Calculated properties

Q: What does PET-MAD-S 1.6 (machine-learned potential) give for ordered Ga0.5Al0.5N in P3m1 (-1.5% uniaxial strain along [11-20])?
A: The V/N is 10.8 A^3/atom.

Q: What does MACE-MPA-0 (machine-learned potential) give for platinum cobalt silicide (PtCoSi) in Pm?
A: The modulus of rigidity (Hill average) is 61.29 GPa, the Hill-averaged Young's modulus is 167.0 GPa, the Voigt-Reuss-Hill Poisson ratio ν_VRH is 0.362, the aggregate compressional wave velocity VP is 4.857 km s⁻¹, the shear sound speed (polycrystalline) is 2.258 km s⁻¹ and the θD^el is 322.0 K.

Task: estimate the PBE0@PBE result for a sheet of Pd2TeSeS2 (+2% biaxial strain in its plane).
Answer: computed Eg^dir 2.872 eV

Q: What does DFT-PBE give for intermetallic CoFePt2Ni4 in Pmmm (+0.8% biaxial strain in the (001) plane)?
A: The net magnetization is 1.03 μB/atom.

Task: estimate the mBJ result for scandium lead niobium oxide (ScPb2NbO6) in Pmm2 (-3% biaxial strain in the (010) plane) (remark: doubtful).
Answer: electron effective mass 1.08 m_e

Q: What does GFN1-xTB (tight binding) give for CuPt-ordered GaAlAs2 in R3m (-4.5% uniaxial strain along [0001], other dimensions held)?
A: The lowest zone-centre optic mode frequency (negative when imaginary) is 32.56 cm⁻¹.

When unstrained ZnF2 (rutile, P42/mnm) is measured, the refractive index is 1.497 (single crystal).
Q: What does DFT-PBEsol give for rutile zinc difluoride (+1.6% uniaxial strain along [100])?
A: The lowest zone-centre optic mode frequency (negative when imaginary) is 63.77 cm⁻¹, the mean electronic dielectric constant ε∞ is 2.572 and the static refractive index n(0) averaged over directions is 1.604.

Q: What does DFT-r2SCAN give for a sheet of Hf2S2SeTe (+2.4% biaxial strain in its plane) (remark: doubtful)?
A: The electron affinity χ is 4.71 eV.

Q: What does DFT-PBEsol give for In4PAs3 in Pm?
A: The lowest zone-centre optic mode frequency (negative when imaginary) is 40.28 cm⁻¹.

Task: estimate the WC result for YNi5 in P6/mmm (+2% biaxial strain in the (0001) plane).
Answer: density of states N(E) averaged over approximately EF ± 0.2 eV 1.090 states/eV per atom, DOS spin polarization near EF -18.67 % and largest on-site spin moment 0.329 μ_B

Experiment gives unstrained BeSe (F-43m) an electronic permittivity of 6.1.
Task: estimate the DFT-PBEsol result for wurtzite beryllium selenide in P6_3mc (+3% biaxial strain in the (0001) plane, other dimensions held).
Answer: lowest zone-centre optic mode frequency (negative when imaginary) 95.84 cm⁻¹ and mean electronic dielectric constant ε∞ 6.047

Q: What does HSE06@PBE give for ordered Ga0.875Al0.125As in Cm (-2% biaxial strain in the (100) plane)?
A: The computed energy gap is 1.11 eV.

Q: What does PBE+U give for Sr2V3O9 in Cc?
A: The formation energy from the elements is -2.82 eV atom⁻¹.

Q: What does PET-OMat-S (machine-learned potential) give for manganese vanadium oxide (MnVO4) in Cmmm (remark: without LO-TO splitting)?
A: The highest phonon wavenumber at q = 0 (without LO–TO splitting) is 671 cm⁻¹.

Task: estimate the HSE03 result for scheelite-type thorium germanate (+1.5% biaxial strain in the (001) plane, other dimensions held).
Answer: computed Eg^dir 5.597 eV

When TiS2 (C2/m) is measured, the volume is 39.12 Å³/atom (diffraction).
Task: estimate the PBE+D3(BJ) result for cubic titanium(IV) sulfide.
Answer: V/N 18.4 A^3/atom

Task: estimate the rev-vdW-DF2 result for ordered Mo0.5W0.5Te2 in C2/m (remark: doubtful: the k-points may have missed a band edge, or a crossing of bands).
Answer: computed energy gap 0.77 eV

Q: What does HSEsol give for ordered InSb0.25As0.75 in P-43m?
A: The computed energy gap is 0.00 eV.

Q: What does PET-OMat-S (machine-learned potential) give for HfMn3Fe3Ge6 in P2?
A: The bulk modulus is 131 GPa.

Q: What does DFT-PBEsol give for GaB2P3 in I-4m2?
A: The V/N is 14.3 A^3/atom.

Task: estimate the r²SCAN+rVV10 result for hafnium zirconium selenide (Hf2ZrSe6) in P-3m1.
Answer: formation energy from the elements -1.55 eV atom⁻¹

Q: What does PBEsol+D3(BJ) give for zinc tin nitride in P-6m2?
A: The density of states N(E) averaged over approximately EF ± 0.2 eV is 0.240 states/eV per atom.

Task: estimate the PET-OMat-S (machine-learned potential) result for intermetallic Li2CdPb in F-43m.
Answer: formation energy from the elements -0.23 eV atom⁻¹

Task: estimate the DFT-PBE result for indium gallium aluminum oxide (InGaAl2O6) in R3 (+1.6% biaxial strain in the (0001) plane, other dimensions held).
Answer: computed Eg^dir 2.678 eV